First-principles data

formula, symmetry, case, method, remark, volume [Å³ per atom], experiment
Cd₃Se₂Te, "P3m1, #156", -, r2SCAN meta-GGA, -, 30.9, -
FeCu₄, "R3̄m, #166", -, MACE-MPA-0 (machine-learned potential), -, 12.0, -
Ta2W4CN5, P3m1, -, PET-OMat-S (machine-learned potential), -, 10.5, -
Ga₅AlAs₅Sb, "P3m1, #156", -, GFN1-xTB (tight binding), -, 24.5, -
Co₂Ni₂SiGe, "Pm, #6", -, r2SCAN meta-GGA, doubtful, 11.1, -
tetragonal perovskite SrSnO₃, -, -, MACE-MPA-0 (machine-learned potential), -, 13.7, SrSnO3 (Pnma): volume 13.13 Å³/atom (diffraction)
InGaS2, P-6m2, -, vdW-DF-cx, -, 23.9, -
LiRhIn2, Fm-3m, -, DFT (PBE), -, 17.3, -
Na₂PbZnBr₆, "P4/mmm, #123", under 1.5 GPa, SevenNet-0 (machine-learned potential), -, 33.6, -
PbSnSTe, "P4/mmm, #123", under 2 GPa, r2SCAN meta-GGA, -, 29.0, -
GeSi₂N₄, "Pm, #6", (001) plane strained biaxially by +1%, DFT (PBE), -, 11.4, -
Sc3InN4, Cmmm, -, PET-OMat-S (machine-learned potential), -, 11.9, -
ZnIn₂SnO₆, "P6̄m2, #187", under 4.5 GPa, r²SCAN+D3(BJ)-ATM, -, 12.3, -
GeSnC, "P3m1, #156", -, DFT-LDA, -, 19.5, -
SrGeVO₄, "Pnma, #62", -, PBE+U, -, 14.9, -
GdZnPO, "R3̄m, #166", uniaxial strain ε = +0.5% along [11̄00], DFT (PBEsol), -, 16.4, -
Al₂AsSb, "R3m, #160", (112̄0) plane strained biaxially by +2%, DFT (PBE), -, 27.6, -
LaLuO₃, "P3m1, #156", under 4 GPa, DFT (PBEsol), -, 13.9, -
Zr₂Al₃C₄, "P6₃/mmc, #194", -, DFT (PBEsol), -, 11.9, -
NiMn, "P4/mmm, #123", -, DFT (PBEsol), -, 11.0, volume 11.89 Å³/atom (diffraction)
CuAl₇, "C2/m, #12", under 3 GPa, MACE-MPA-0 (machine-learned potential), -, 15.2, -
In₂TeS, "Ima2, #46", -, DFT (PBE), -, 30.5, -
Cs₂PbSnBr₆, "Fm3̄m, #225", uniaxial strain ε = -0.8% along [001], DFT (PBEsol), -, 39.1, -
BaSrHf₂O₆, "P4/mmm, #123", uniaxial strain ε = -2% along [010], DFT (PBE), -, 14.4, -
HfSc₃N₄, "Pm3̄m, #221", -, r2SCAN meta-GGA, -, 11.4, -
NiFe, Pm-3m, -, vdW-DF-cx, -, 11.1, NiFe (P4/mmm): volume 11.49 Å³/atom (diffraction)
Al₄Sb₃As, "P3m1, #156", -, DFT (PBE), -, 28.5, -
Zr, Fm-3m, -, LAK, -, 24.9, Zr (Im-3m): volume 23.72 Å³/atom (diffraction)
CoNi3GeSi3, Pm, -, DFT-LDA, -, 11.7, -
NdCoB₂, "Pmn2₁, #31", -, DFT (PBE), -, 12.7, -
AuAlAsBr, "R3m, #160", -, PBEsol+D3(BJ), -, 24.5, -
Co, Fm-3m, -, DFT-LDA, doubtful, 9.6, "volume 11.13 Å³/atom (291 K, diffraction)"